Simulation summary

According to GGA-PBEsol, monoclinic CdSnSi₂O₇ in C2 (+1.5% biaxial strain parallel to (001), zero out-of-plane strain) has an electron effective mass of 0.34 m_e.
According to GGA-PBE, tetragonal MnO₂ in P4₂nm ((001)-plane biaxial strain: -3%) has a calculated energy band gap of 0.4 eV. When unstrained MnO2 (P42/mnm) is measured, the band gap is 0.26 eV (powder).
According to GGA-PBEsol, hexagonal NdIr₃B₂ in P6/mmm (+1.2% [112̄0] uniaxial strain) has a density of states N(E) averaged over approximately E_F ± 0.2 eV of 1.325 states/eV per atom, a degree of spin polarisation around E_F of 88.06 %, a maximum site-projected spin moment of 3.109 μ_B, an E_strained − E_unstrained of 1.886 meV per atom and an applied uniaxial stress (σ > 0 for tension) of 3.841 GPa.
According to PBE+D4, tetragonal ordered Zn₀.₅Hg₀.₅S in P4̄m2 (using the CdHgS₂ cell parameters) (remark: doubtful: the gap is so narrow that the bands may be inverted) has a harmonic mean of the directional hole effective masses of 0.097 m_e.
According to GGA-PBE, rhombohedral ZnSiO₃ in R32 (remark: doubtful: it includes the strain energy of another functional's geometry) has an E_form of -2.0 eV atom⁻¹. Experimentally, ZnSiO3 (phase not stated) has a formation enthalpy of -1262 kJ/mol.
At the MACE-MPA-0 (machine-learned potential) level, monoclinic TiTa₅Ru₆ in P2/m (-3% biaxial strain parallel to (010), zero out-of-plane strain) shows an E_strained − E_unstrained of 51.98 meV per atom and an average of the two in-plane principal stresses (tension taken as positive) of -18.94 GPa.
At the rev-vdW-DF2 level, tetragonal Fe₃SSe₂ in P4/nmm ((001)-plane biaxial strain: -1.6%) shows a magnetic moment of 0.0 μB/atom.
According to GGA-PBE, LaYLu2O6 in Pm (-2% uniaxial strain along [100]) has a calculated E_g^dir of 3.534 eV.
At the MACE-MPA-0 (machine-learned potential) level, monoclinic CsAuBr₂Cl in Cm (+3.38% shear deformation between [100] and [010]) shows an E_strained − E_unstrained of 0.168 meV per atom and a shear stress τ of 0.062 GPa.
According to GGA-PBEsol, rhombohedral TiCrCo₂Sb₂ in R3m (+0.5% [112̄0] uniaxial strain) has a magnetic moment of 0.3 μB/atom.
According to GGA-PBE, monoclinic In₃V₃N₈ in Pm ((001)-plane biaxial strain: +2.4%) (remark: doubtful) has a harmonic mean of the directional hole effective masses of 1.617 m_e.
At the DFT-LDA level, h-ScN in P6₃/mmc shows a calculated E_g^dir of 1.046 eV. As measured, ScN (rock-salt, Fm-3m) has a smallest direct gap of 2.1 eV.
At the optB88-vdW level, monoclinic AlB₇N₆As₂ in Pm (using the AlB₇N₆P₂ cell parameters) shows a calculated energy band gap of 0.0 eV.
According to PET-OMAD-S+D3(BJ) (machine-learned potential), orthorhombic Mg₂Cd₂SeTe₃ in Fmm2 ((001)-plane biaxial strain: +1.6%) has an E_strained − E_unstrained of 1.489 meV per atom and an average of the two in-plane principal stresses (tension taken as positive) of 0.482 GPa.
According to GGA-PBE, orthorhombic BaSrHf₂O₆ in Cmmm has a calculated energy band gap of 3.6 eV.
According to GGA-PBEsol, TiGe2O6 in C2 (remark: doubtful) has a harmonic mean of the directional hole effective masses of 3.943 m_e.